Computed values

AsSI (Pnma), +2% biaxial strain in the (001) plane by PBE0@PBE => calculated electronic band gap 2.7 eV
CuAg2TeS3I (Cm) by PBEsol => calculated electronic band gap 0.7 eV
Fe2 Mn1 Ni5 (C222) by PBEsol => calculated electronic band gap 0.0 eV
Cd2ZnS2Se (I-4m2), +0.5% biaxial strain in the (001) plane by PBE0@PBE => calculated electronic band gap 2.7 eV
Nb3 P4 V1 (Pmm2) by LDA => calculated electronic band gap 0.0 eV
Hf1 S4 Zr1 (Pmmn) by PBEsol => calculated electronic band gap 0.7 eV
Cl5 Li2 Lu1 (I4/m), constrained to the Li2BiCl5 lattice by HSE06@PBE => calculated electronic band gap 6.5 eV
bismoclite (BiOCl), +1.5% strain applied along the [110] axis by PBE+D3(BJ) => calculated electronic band gap 2.6 eV [experimental value: unstrained BiOCl (P4/nmm): band gap 3.46 eV (experimental value quoted from Springer Materials)]
tetragonal rutile SnO2, -0.8% (001) biaxial strain by GLLB-SC => calculated electronic band gap 3.1 eV [experimental value: unstrained SnO2 (P42/mnm): band gap 3.6 eV (bulk)]
Br1 Cl1 Rb2 (P4/mmm), constrained to the Cs2ClBr lattice by HSE06+D3(BJ) => calculated electronic band gap 4.8 eV
CaCd2P2 (P-3m1), -2% biaxial strain in the (0001) plane by HSE06@PBE => calculated electronic band gap 1.7 eV [experimental value: unstrained CaCd2P2 (P-3m1): band gap 1.58 eV (powder, photoluminescence)]
N3 Sc2 Y1 (Immm) by PBE => calculated electronic band gap 0.0 eV
CdSiO3 (Pmn21), at 2 GPa by PBE => calculated electronic band gap 1.7 eV [experimental value: CdSiO3 (P21/c) at ambient pressure: band gap 5.1 eV (powder, 10 K, synchrotron UV-VUV luminescence excitation edge)]
ZrZn (Pm-3m) by LDA => calculated electronic band gap 0.0 eV
Ag2TaAsO6 (R-3) by LDA => calculated electronic band gap 1.1 eV
CsCl-type RuSi (Pm-3m), at 3 GPa by PBEsol => calculated electronic band gap 0.0 eV [experimental value: RuSi (P213) at ambient pressure: band gap 0.31 eV (activated resistivity)]
BaLaInO4 (I4mm) by LDA (VWN) => calculated electronic band gap 2.8 eV
Al5 As2 P3 (R3m) by PBE+D3(BJ) => calculated electronic band gap 1.4 eV
C1 N1 Nb2 (P4/mmm), under biaxial strain of +1% in the (001) plane, other dimensions fixed by optB88-vdW => calculated electronic band gap 0.0 eV
La1 O4 Rb1 Ti1 (I4mm), under biaxial strain of -2.4% in the (100) plane, other dimensions fixed by PBE => calculated electronic band gap 2.6 eV
YSc2InN4 (I4/mmm) by HSEsol => calculated electronic band gap 1.6 eV
InGaAl2Sb4 (P-4m2) by GW (G₀W₀@PBE) => calculated electronic band gap 0.8 eV
InFeO3 (Pm-3m) by r2SCAN => calculated electronic band gap 0.0 eV
t-HfO2 by GW (G₀W₀@PBE) => calculated electronic band gap 6.3 eV [experimental value: HfO2 (amorphous): band gap 5.7 eV (electron energy loss spectroscopy)]
Cd3SSeTe (Imm2) by B3LYP => calculated electronic band gap 1.6 eV
Ag1 Cd1 (Pm-3m) by rSCAN => calculated electronic band gap 0.0 eV [experimental value: band gap 0 eV (metallic, no gap)]
YAlO3 (I4/mcm) by PBEsol => calculated electronic band gap 3.6 eV
Co2MoVAs4 (P-6m2), on the lattice of Co2MoVP4 by PBE => calculated electronic band gap 0.0 eV
Ca1 O2 Sr1 (R-3m), at 4 GPa by PBEsol => calculated electronic band gap 3.3 eV
Ge1 Pd1 Pt1 Si1 (Pm) by SCAN => calculated electronic band gap 0.0 eV
SnGeSeTe (R3m), -1.5% biaxial strain in the (0001) plane by B3LYP (remark: doubtful: the step to a band edge, which was taken from another method's bands, may not hold here) => calculated electronic band gap 0.8 eV
Pb2 S2 Te1 Zn1 (I4mm), at 6 GPa by PBE => calculated electronic band gap 0.0 eV